First-principles data

Formula  Symmetry  Theory  V/N [Å^3/atom]  measured
cubic U<sub>2</sub>RhBi<sub>2</sub> intermetallic  Pn-3m, no. 224  r2SCAN+D4  28.7  -
cubic hafnium tantalum carbide (Hf<sub>3</sub>TaC<sub>4</sub>)  Pm-3m, no. 221  r2SCAN meta-GGA  12.1  -
trigonal titanium chloride (TiCl<sub>2</sub>)  P-3m1, no. 164  rev-vdW-DF2  19.2  -
trigonal titanium niobium carbide (TiNb<sub>2</sub>C<sub>3</sub>)  P-3m1, no. 164  r2SCAN meta-GGA  10.9  -
orthorhombic perovskite LuNdO<sub>3</sub>  -  DFT (PBE)  14.6  -
Ba2B2O3F4  R32  HSE06 hybrid DFT  13.5  -
cubic vanadium cobalt germanide (V<sub>4</sub>Co<sub>4</sub>Ge<sub>5</sub>)  P-43m, no. 215  r2SCAN meta-GGA  13.8  -
rhombohedral manganese oxide (Mn<sub>5</sub>O<sub>8</sub>)  R-3m, no. 166  r2SCAN+U  10.9  Mn5O8 (C2/m): volume 10.42 Å³/atom (diffraction)
K2BaSrAs2  P-6m2  r2SCAN+rVV10  31.1  -
orthorhombic cobalt aluminum silicide (CoAlSi)  Pnma, no. 62  r2SCAN meta-GGA  13.1  -
SbF3  R3m  r2SCAN+rVV10  15.8  SbF3 (Ama2): volume 16.76 Å³/atom (diffraction)
orthorhombic calcium titanium oxide (CaTi<sub>2</sub>O<sub>4</sub>)  Cmcm, no. 63  DFT (PBE)  10.9  volume 10.87 Å³/atom (diffraction)
tetragonal SrRuSn<sub>4</sub> intermetallic  I4/mcm, no. 140  r2SCAN meta-GGA  26.8  -
orthorhombic RbPt<sub>4</sub>Pb intermetallic  Cmmm, no. 65  DFT-LDA  20.5  -
Au3In2Bi  R-3m  r2SCAN meta-GGA  23.6  -
orthorhombic lithium europium indium sulfide (LiEuInS<sub>3</sub>)  Cmcm, no. 63  r2SCAN+rVV10  21.6  -
triclinic MgNa<sub>3</sub>HP<sub>2</sub>O<sub>8</sub>  P-1, no. 2  r2SCAN meta-GGA  10.8  volume 10.91 Å³/atom (293 K, diffraction)
BaAg2SiO4  I-42m  HSE06 hybrid DFT  14.8  -
tetragonal ScLiSiO<sub>4</sub>  I-4, no. 82  r2SCAN meta-GGA  12.0  ScLiSiO4 (Pnma): volume 10.70 Å³/atom (diffraction)
monoclinic GdNaSiS<sub>4</sub>  P2<sub>1</sub>, no. 4  HSE06 hybrid DFT  23.3  -
Fe2Co4ZnAs  P4/mmm  r2SCAN meta-GGA  11.4  -
rhombohedral barium iron oxide (Ba<sub>2</sub>Fe<sub>6</sub>O<sub>11</sub>)  R3, no. 146  r2SCAN+U  14.7  Ba2Fe6O11 (Pnnm): volume 13.97 Å³/atom (diffraction)
trigonal lanthanum nickel hydride (LaNi<sub>5</sub>H<sub>6</sub>)  P3m1, no. 156  r2SCAN meta-GGA  8.6  -
cubic Li<sub>3</sub>Hg intermetallic  Pm-3m, no. 221  r2SCAN meta-GGA  17.6  Li3Hg (Fm-3m): volume 17.65 Å³/atom (diffraction)
orthorhombic RhAsTe  Pbca, no. 61  r2SCAN+rVV10  20.1  -
cubic lithium vanadium oxide (Li<sub>3</sub>VO<sub>4</sub>)  P-43m, no. 215  r2SCAN meta-GGA  10.4  Li3VO4 (Pmn21): volume 10.65 Å³/atom (diffraction)
tetragonal thorium neptunium silicide (Th<sub>2</sub>NpSi<sub>2</sub>)  P4/mbm, no. 127  r2SCAN meta-GGA  25.3  -
hexagonal Ni<sub>3</sub>CaSiB  P6/mmm, no. 191  r2SCAN meta-GGA  12.5  -
tetragonal strontium calcium sulfide (SrCaS<sub>2</sub>)  P4/nmm, no. 129  r2SCAN+rVV10  25.1  -
tetragonal strontium nickel antimonide (SrNi<sub>2</sub>Sb<sub>2</sub>)  I4/mmm, no. 139  r2SCAN meta-GGA  21.3  -
orthorhombic IrPS  Pmn2<sub>1</sub>, no. 31  DFT (PBE)  15.9  -
RbTaF6  P63/mmc  DFT (PBE)  27.2  -